Simulation summary

GGA-PBE gives Zn substituting for Li (site 1 of 2) in Li2TaNbO6 (space group R3) (1 in 8) a calculated widest gap near the Fermi level of 3.183 eV and a calculated gap between filled and empty levels of 0.000 eV.
r2SCAN meta-GGA gives Ge at the P position in B2NP (space group No. 160) (1 in 7) a calculated widest gap near the Fermi level of 0.289 eV and a calculated gap between filled and empty levels of 0.000 eV.
HSEsol predicts that P at the O position (next to 2 Cd and 4 Mg) in Mg2CdZnO4 (space group No. 123) (1 in 16) (remark: doubtful) has a calculated widest gap near the Fermi level of 0.273 eV.
r2SCAN+D3(BJ) gives Br at the Se position in CuAlSSe (space group No. 8) (under -2.25% of biaxial strain in the (11-20) plane (on the ordered crystal's own axes), 1 in 9) a calculated widest gap near the Fermi level of 0.875 eV and a calculated gap between filled and empty levels of 0.000 eV.
HSE06@PBE gives InGaAl2N4 (space group No. 25) a calculated widest gap near the Fermi level of 2.954 eV and a calculated gap between filled and empty levels of 2.954 eV.
HSE06@PBE predicts that Ga3Al2P5 (space group No. 8) has a calculated widest gap near the Fermi level of 2.194 eV and a calculated gap between filled and empty levels of 2.194 eV.
HSE06@PBE predicts that a neutral In-on-Ga antisite (site 2 of 3) in In3Ga3Al2N8 (space group No. 156) (48-atom cell) has a calculated widest gap near the Fermi level of 1.493 eV and a calculated gap between filled and empty levels of 1.493 eV.
HSE06 hybrid DFT gives a neutral F interstitial in Bi2GeO5 (space group No. 36) (32-atom cell) a calculated widest gap near the Fermi level of 2.804 eV, a calculated gap between filled and empty levels of 0.978 eV, a net spin moment of the cell of 1 μB and a largest spin moment on one atom of 0.299 μB. Measurements on Bi2GeO5 (orthorhombic, Cmc21) find an optical gap of 3.35 eV (powder, nanostructure, from absorption edge near 370 nm, nanosheet microflowers, UV-vis diffuse reflectance).
HSE06 hybrid DFT gives Ti substituting for In in InGa2AlAs4 (space group P-4m2) (1 in 4) (remark: doubtful) a calculated widest gap near the Fermi level of 1.392 eV.
HSE06 hybrid DFT gives a neutral N vacancy (site 1 of 8) in GeSi2N4 (space group Pm) (28-atom cell) a calculated widest gap near the Fermi level of 1.192 eV, a calculated gap between filled and empty levels of 0.569 eV, a net spin moment of the cell of 0.997 μB and a largest spin moment on one atom of 0.190 μB.
PBE0 gives a neutral Sc vacancy (site 1 of 2) in Sc2In3AlN6 (space group Pm) (24-atom cell) (remark: doubtful: the moment doesn't fit the electron count, so bands are partly filled on this k-mesh) a calculated widest gap near the Fermi level of 1.293 eV, a calculated gap between filled and empty levels of 0.000 eV, a net spin moment of the cell of 1.593 μB and a largest spin moment on one atom of 0.439 μB.
HSE06@PBE predicts that N substituting for O (next to 2 Hf and 1 Sn) in HfSnO4 (space group Cmmm) (1 in 16) has a calculated widest gap near the Fermi level of 2.762 eV, a calculated gap between filled and empty levels of 2.762 eV, a net spin moment of the cell of 1 μB and a largest spin moment on one atom of 0.278 μB.
HSE06@PBE predicts that GeSi3O8 (space group No. 12) has a calculated widest gap near the Fermi level of 5.918 eV and a calculated gap between filled and empty levels of 5.918 eV.
HSE06@PBE predicts that a neutral Hf vacancy (next to 4 N and 3 O) in Hf2N2O (space group C2/m) (30-atom cell) (remark: doubtful) has a calculated widest gap near the Fermi level of 1.406 eV.
GGA-PBE gives a neutral vacant O site (next to 1 Ta) in ScPb2TaO6 (space group No. 38) (30-atom cell) a calculated widest gap near the Fermi level of 1.470 eV and a calculated gap between filled and empty levels of 0.376 eV.
PBE+D3 predicts that Ge at the In position in rh-In2O3 (1 in 12) has a calculated widest gap near the Fermi level of 0.593 eV and a calculated gap between filled and empty levels of 0.000 eV. Experimentally, undoped In2O3 (corundum (α), R-3c) has an optical gap of 3.7 eV.
HSE06 hybrid DFT predicts that a neutral W-on-Mo antisite (site 2 of 3) in WMo3Se2Te6 (space group No. 6) (24-atom cell) has a calculated widest gap near the Fermi level of 1.201 eV and a calculated gap between filled and empty levels of 1.201 eV.
r2SCAN meta-GGA predicts that fluorite CaF2 has a calculated widest gap near the Fermi level of 8.037 eV and a calculated gap between filled and empty levels of 8.037 eV. In the lab, it shows a band gap of 11.8 eV.
HSE06 hybrid DFT predicts that a neutral N vacancy (site 2 of 5) in Sc5Al3N8 (space group P-6m2) (48-atom cell) has a calculated widest gap near the Fermi level of 1.613 eV and a calculated gap between filled and empty levels of 0.000 eV.
HSE06 hybrid DFT gives a neutral La-on-Bi antisite in a sheet of LaBiI6 (32-atom cell) a calculated widest gap near the Fermi level of 3.935 eV and a calculated gap between filled and empty levels of 3.935 eV.
PBE0 gives ScTlS2 (space group P63/mmc) a calculated widest gap near the Fermi level of 2.135 eV and a calculated gap between filled and empty levels of 2.135 eV. In the lab, it shows a band gap of 1.51 eV (optical).
GGA-PBE predicts that Sc2GaAlO6 (space group No. 146) has a calculated widest gap near the Fermi level of 4.314 eV and a calculated gap between filled and empty levels of 4.314 eV.
HSE06 hybrid DFT predicts that a neutral Se vacancy in Cd2SSe (space group P3m1) (36-atom cell) has a calculated widest gap near the Fermi level of 2.389 eV and a calculated gap between filled and empty levels of 2.389 eV.
HSE06 hybrid DFT gives Cd3Zn3S5Se (space group No. 156) a calculated widest gap near the Fermi level of 2.356 eV and a calculated gap between filled and empty levels of 2.356 eV.
PBE0+D4 predicts that a neutral native O interstitial in α-Al2O3 (space group No. 167) (40-atom cell) has a calculated widest gap near the Fermi level of 8.004 eV and a calculated gap between filled and empty levels of 8.004 eV. Measurements on undoped Al2O3 (α, R-3c) find a band gap of 8.8 eV (direct).
HSE06@PBE gives a neutral vacant H site in gamma-HAlO2 (space group No. 36) (under +0.8% of biaxial strain in the (010) plane, 32-atom cell) a calculated widest gap near the Fermi level of 5.318 eV, a calculated gap between filled and empty levels of 1.738 eV, a net spin moment of the cell of 0.998 μB and a largest spin moment on one atom of 0.368 μB.
PBE+D3(BJ) gives As at the Te position in InGaSeTe (space group No. 160) (1 in 7) a calculated widest gap near the Fermi level of 0.281 eV and a calculated gap between filled and empty levels of 0.000 eV.
rev-vdW-DF2 gives Bi substituting for Te (next to 3 W) in WMoTe4 (space group P-6m2) (6.25% Bi) a calculated widest gap near the Fermi level of 0.528 eV and a calculated gap between filled and empty levels of 0.000 eV.
PBE+D3(BJ) predicts that Si5C2Ge3 (space group No. 5) has a calculated widest gap near the Fermi level of 0.644 eV and a calculated gap between filled and empty levels of 0.644 eV.
PBEsol+D3 gives a neutral P-on-B antisite in cristobalite-type BPO4 (30-atom cell) a calculated widest gap near the Fermi level of 3.726 eV and a calculated gap between filled and empty levels of 3.726 eV.
HSE06@PBE gives In4AlPAs4 (space group No. 8) a calculated widest gap near the Fermi level of 0.768 eV and a calculated gap between filled and empty levels of 0.768 eV.
GGA-PBEsol gives a neutral Li interstitial in antifluorite Na2Te (24-atom cell) a calculated widest gap near the Fermi level of 1.807 eV and a calculated gap between filled and empty levels of 0.000 eV.